Computed values

crystal	space group	system	experimental value	theory	remark	result
CoNb	Pnma	-	-	DFT-PBEsol	-	formation energy -0.11 eV/atom
Pd$_6$FeHf	P4/mmm	-2.4% biaxial strain in (001), no Poisson relaxation	-	rMS-RPBEl	-	density of states within about 0.2 eV of the Fermi level 0.453 states/eV per atom; spin polarisation near the Fermi level -12.52 %; largest spin moment on one atom 3.452 μB
InHf$_2$N	R3m	-	-	vdW-DF2	-	volume 18.0 Å³/atom
GaAl$_3$Mg$_2$Te$_8$	C2	-	-	PBEsol0	-	theoretical band gap 3.07 eV
ScGe$_2$SbTe$_5$	P3m1	under 3 GPa pressure	-	DFT-HSE06	-	electron effective mass 0.19 m_e
SnZrHfS$_6$	R$\bar{3}$	-	-	DFT-HSE06	-	theoretical band gap 1.24 eV
CaSnTe2	P4/mmm	-	-	DFT-PBEsol	doubtful: the gap is so narrow that the bands may be inverted	electron effective mass 0.08 m_e
NiCo$_5$Fe$_2$	I4/mmm	-1% uniaxial strain parallel to [001]	-	DFT (LDA)	-	density of states within about 0.2 eV of the Fermi level 1.337 states/eV per atom; spin polarisation near the Fermi level -15.89 %; largest spin moment on one atom 2.321 μB; magnetocrystalline anisotropy (positive for an easy axis) -0.023 meV/atom; magnetocrystalline anisotropy per volume (positive for an easy axis) -0.365 MJ/m³; orbital moment of the most magnetic element 0.050 μB
CdGeO$_2$	Cm	-	-	DFT-HSE06	doubtful: the cells may differ in a second way, such as a distortion that only some of them made, so their differences needn't come from the stated change	theoretical band gap 2.22 eV
MgMn3SeSTe2	Cm	-	-	MACE-MPA-0 (machine-learned potential)	-	volume 28.7 Å³/atom
VMn$_3$Ag$_3$S$_8$	R$\bar{3}$m	-	-	HISS	-	theoretical band gap 0.00 eV
Zn$_4$NiZr$_5$	P4/mmm	(001)-plane biaxial strain: +1.6%	-	TASK	doubtful: the average over energy may be far from the value at the Fermi level itself, and can even change the other way	density of states within about 0.2 eV of the Fermi level 0.657 states/eV per atom
RuMn$_4$Nb$_5$	P4/mmm	(001)-plane biaxial strain: +3%	-	DFT-r2SCAN	doubtful	energy relative to the unstrained cell 36.82 meV/atom
CuRuCa$_2$O$_6$	R3	at the lattice parameters of Ca$_2$RuAgO$_6$	-	DFT-HSE06	doubtful	largest spin moment on one atom 1.215 μB
Sc3GaAl3N7	R3m	-	-	WC	-	electron effective mass 0.44 m_e
GaAlSe2	P-6m2	-2% biaxial strain in the (0001) plane	-	rev-vdW-DF2	-	onset of strong absorption (10 per μm) 2.732 eV; reflectance at 589 nm 28.42 %; refractive index at 589 nm 3.283; extinction coefficient at 589 nm 0.048; refractive index at 193 nm 1.936; extinction coefficient at 193 nm 2.499
C18H16N2O4	P-1	-	-	r2SCAN+D3(BJ)	doubtful	electron effective mass 2.98 m_e
CrMgRbCsH$_6$	P3m1	collinear AFM, moments changing sign from one (10$\bar{1}$0) plane to the next	-	HSEsol	-	magnetic moment 0.00 μB/atom
TlNa$_2$PS$_4$	I$\bar{4}$2m	-	-	DFT (LDA)	-	formation energy -0.83 eV/atom
SnZnPb$_2$S$_4$	R$\bar{3}$m	-	-	DFT-PBEsol	-	elastic constant C33 100.7 GPa; elastic constant C44 30.56 GPa; Poisson's ratio (Hill average) 0.418
Pt$_5$Cr	Cmmm	-	-	MS-PBEl	-	magnetic moment 0.46 μB/atom
Mo3VS2Se6	Pm	-	-	rev-vdW-DF2	-	formation energy -0.76 eV/atom
Ni$_3$Co$_3$IrMo	P$\bar{4}$m2	-	-	v2-sregTM	-	magnetic moment 0.55 μB/atom
Mg$_2$SrSb$_2$O$_8$	P$\bar{3}$	-	-	DFT-r2SCAN	doubtful	hole mass (harmonic mean over directions) 6.297 m_e
Mn$_2$Au$_5$Sb	I4/mmm	-	-	DFT-HSE06	-	theoretical band gap 0.00 eV
RhLiSe$_2$	P$\bar{3}$m1	-	-	LDA (VWN)	doubtful	electron effective mass 0.25 m_e
AlAu	P2$_1$/m	-	band gap 0 eV (monoclinic B31, metallic, no gap)	DFT-PBEsol	-	theoretical band gap 0.00 eV
GaAuSe$_2$	P4$_2$/m	-	-	M06-SX	-	onset of strong absorption (10 per μm) 4.270 eV; reflectance at 589 nm 15.82 %; refractive index at 589 nm 2.321; extinction coefficient at 589 nm 0.000; refractive index at 193 nm 2.689; extinction coefficient at 193 nm 1.444
Li$_2$TeF$_6$	P$\bar{3}$1m	33% unlike-species pairs, P$\bar{3}$1m ordering	-	DFT-HSE06	-	theoretical band gap 3.39 eV
WSnSe$_4$	C2/m	-	-	PET-OMat-S (machine-learned potential)	doubtful: it includes the strain energy of another functional's geometry	formation energy -0.26 eV/atom
C$_8$H$_{20}$AuF$_6$N$_4$P	C2/m	-	volume 9.40 Å³/atom (90 K, diffraction)	HSE06+D3	-	volume 9.3 Å³/atom
Ga$_4$S$_2$Se$_3$Te	Pm	-	-	rev-vdW-DF2	-	density of states within about 0.2 eV of the Fermi level 0.128 states/eV per atom